gupeiite (Fe₃Si), uniaxial strain ∥ [110]: -1.2%; r2SCAN; magnetic moment 1.66 μB/atom [expt.: unstrained Fe3Si (Fm-3m): net moment = 1.2 μB/atom (roughly)]
B2 TiCo, sheared by +4.5% between the [001] and [110] axes; r2SCAN; lowest optical phonon at the zone centre (negative if imaginary) 230.7 cm⁻¹
NiLuZn [P-62m]; PBEsol; volume 16.3 Å³/atom
Ga1 Mg1 Se2 Te2 Tl1 [C2], sheared by +4.5% between the [001] and [010] axes; PET-MAD-S 1.6 (machine-learned potential) (remark: without LO-TO splitting); highest zone-center phonon 266 cm-1